DFT results

- Mg1 Te2 Zn1 (No. 156): GGA-PBEsol incompressibility 42 GPa
- Ge1 Si1 Sn2 (No. 115), ε_[001] = +3%, uniaxial: GGA-PBEsol incompressibility 53 GPa
- zinc-blende CdTe (F-43m): GGA-PBEsol incompressibility 41 GPa; vs experiment: bulk modulus 42 GPa (zincblende, powder, high-pressure XRD)
- zincblende ZnTe: LDA incompressibility 56 GPa; vs experiment: bulk modulus 52 GPa
- P2 Sn1 Zn1 (No. 122), at the lattice parameters of ZnSnAs₂: PET-OMAD-S (machine-learned potential) incompressibility 40 GPa; vs experiment: unstrained P2 Sn1 Zn1 (chalcopyrite, I-42d): bulk modulus 69.4 GPa (298 K)
- Al1 Co2 Mo1 (No. 123): r²SCAN incompressibility 238 GPa
- Nb1 P4 Ta3 (No. 5): GGA-PBEsol incompressibility 216 GPa
- chalcopyrite AgInTe₂: GGA-PBEsol incompressibility 44 GPa; vs experiment: bulk modulus 29.6 GPa (chalcopyrite)